Simulation summary

Within r²SCAN, Zn₂Ge (space group Fm3̄m) (remark: without LO-TO splitting) is found to have a top zone-centre optical mode of 163 cm⁻¹. Within PET-OMat-S (machine-learned potential), In₃Al₂N₄As (space group R3m) (-3% (101̄0) biaxial strain, out-of-plane dimension fixed) (remark: without LO-TO splitting) is found to have a top zone-centre optical mode of 779 cm⁻¹. BaZn (space group Pm-3m) was studied in HSE (remark: without LO-TO splitting), where its top zone-centre optical mode equals 98 cm⁻¹. Zr₂NbRh (space group P4/mmm) was studied in MACE-MPA-0 (machine-learned potential) (remark: without LO-TO splitting), where its top zone-centre optical mode equals 191 cm⁻¹. Within PET-OMat-S (machine-learned potential), Ir2CuZn (space group C2/m) (remark: without LO-TO splitting) is found to have a top zone-centre optical mode of 241 cm⁻¹. Within GGA-PBEsol, PbSi₃CGe₃ (space group Amm2) (lattice parameters set to SnSi₃CGe₃ values) (remark: without LO-TO splitting) is found to have a top zone-centre optical mode of 660 cm⁻¹. Within vdW-DF-cx, AuSnSb (space group P3m1) (under 3 GPa pressure) (remark: without LO-TO splitting) is found to have a top zone-centre optical mode of 142 cm⁻¹. Within GGA-PBEsol, Ba₂MgIn₃ (space group Cm) (under 0.5 GPa pressure) (remark: without LO-TO splitting) is found to have a top zone-centre optical mode of 220 cm⁻¹. monoclinic Ba₂BiTaO₆ was studied in r²SCAN (remark: without LO-TO splitting), where its top zone-centre optical mode equals 774 cm⁻¹. FrAgF₅ (space group C2/m) (biaxially strained by -1% in the (010) plane) was studied in PET-MAD-S 1.6 (machine-learned potential) (remark: without LO-TO splitting), where its top zone-centre optical mode equals 616 cm⁻¹. InSb (uniaxial [110] strain of +3.6%) was studied in PET-MAD-S 1.6 (machine-learned potential) (remark: without LO-TO splitting), where its top zone-centre optical mode equals 175 cm⁻¹. In experiments on unstrained InSb (zinc blende, F-43m), the highest zone-centre phonon is 180 cm⁻¹ (Raman spectroscopy). Within SevenNet-0 (machine-learned potential), Zr₂AlN (space group R3̄m) (remark: without LO-TO splitting) is found to have a top zone-centre optical mode of 403 cm⁻¹. Within HSE, HfCuGaAl (space group Pmmm) (remark: without LO-TO splitting) is found to have a top zone-centre optical mode of 321 cm⁻¹. MgNiCuSn (space group F4̄3m) was studied in HSE (remark: without LO-TO splitting), where its top zone-centre optical mode equals 260 cm⁻¹. Within r2SCAN+D3(BJ), Zr3S4Se2 (space group C2/m) (remark: without LO-TO splitting) is found to have a top zone-centre optical mode of 321 cm⁻¹. MgCd₄ZnSe₆ (space group P3m1) was studied in PET-MAD-S 1.6 (machine-learned potential) (remark: without LO-TO splitting), where its top zone-centre optical mode equals 312 cm⁻¹.